At the r2SCAN+SOC level, CrGeON (Pmc21) shows an anisotropy constant K of 0.22 MJ/m³ and a magnetocrystalline energy of 0.065 meV per magnetic atom.

According to r2SCAN+rVV10 shifted to the HSE06 gap, C13H11Cl2N (P-1) has a direct optical absorption onset E_onset at 1 μm⁻¹ of 3.87 eV, a theoretical absorption threshold measured from the band-gap energy of 0.05 eV, a direct optical absorption onset E_onset at 10 μm⁻¹ of 3.93 eV, a 589 nm absorption coefficient due to k-conserving transitions of 0.00 per μm and an ideal solar cell efficiency η (thickness L = 0.5 μm, direct absorption) of 0.1 %.

According to r2SCAN meta-GGA, Mg3RhAg (Cmcm) has a mean atoms-in-molecules (AIM) charge on Mg of 1.48 e, a mean atoms-in-molecules (AIM) charge on Rh of -2.70 e and a mean atoms-in-molecules (AIM) charge on Ag of -1.74 e.

According to r2SCAN+U, Li2CoCl4 (P2/m) has a largest sphere-integrated spin magnetisation of 2.68 μB. In the lab, Li2CoCl4 (Cmmm) shows an ordered moment of 2.1 μB (for Co, 1.5 K, zero-field neutron powder diffraction).

According to r2SCAN meta-GGA, TiWFe4 (F-43m) has a V_zz(Ti) of 0.00 ×10²¹ V/m², a V_zz(W) of 0.00 ×10²¹ V/m², a V_zz(Fe) of -4.78 ×10²¹ V/m² and an EFG asymmetry (Fe) of 0.00.

According to r2SCAN meta-GGA, TiNi9As2 (P4/mmm) has an optical absorption per unit volume of a small spherical particle in water between 400 and 700 nm of 13 μm²/μm³ and an optical absorption per unit volume of a small spherical particle in water between 700 and 1350 nm of 2.7 μm²/μm³.

According to r2SCAN meta-GGA, CrNi5 (Cmmm) has an optical absorption per unit volume of a small spherical particle in water between 400 and 700 nm of 12 μm²/μm³ and an optical absorption per unit volume of a small spherical particle in water between 700 and 1350 nm of 3.0 μm²/μm³.

According to HSE06 hybrid DFT, MnBO3 (P21/m) has a theoretical bandgap of 2.9 eV.